Calculated properties

We ran vdW-DF2 on BiTl2P2S7 (No. 15) and found that its heat of formation is -0.43 eV/atom.
When erlichmanite (OsS2) is calculated with vdW-DF3-opt2, the heat of formation is -0.48 eV/atom. When OsS2 (Pa-3) is measured, the formation enthalpy is -35.3 kcal/mol (298 K).
When zinc blende BeSe is calculated with rev-vdW-DF2, the heat of formation is -0.84 eV/atom.
When Gd2CuO4 (I4/mmm) is calculated with r2SCAN+rVV10, the heat of formation is -2.94 eV/atom.
We ran HSE06+D3 on antiferroelectric orthorhombic HfPbO3 and found that its heat of formation is -2.62 eV/atom.
When zinc blende CdTe is calculated with rVV10, the heat of formation is -0.39 eV/atom. Experimentally, it has a formation enthalpy of -100.8 kJ/mol (cubic, 298 K).
When CsCl-type AlIr is calculated with RPBE, the heat of formation is -0.92 eV/atom. Experiment gives it a formation enthalpy of -185 kJ/mol (give or take 0.018, by direct synthesis calorimetry).
We ran B3LYP on TlAsSe2 (No. 14) (remark: it relaxed far from the starting structure) and found that its heat of formation is -0.30 eV/atom.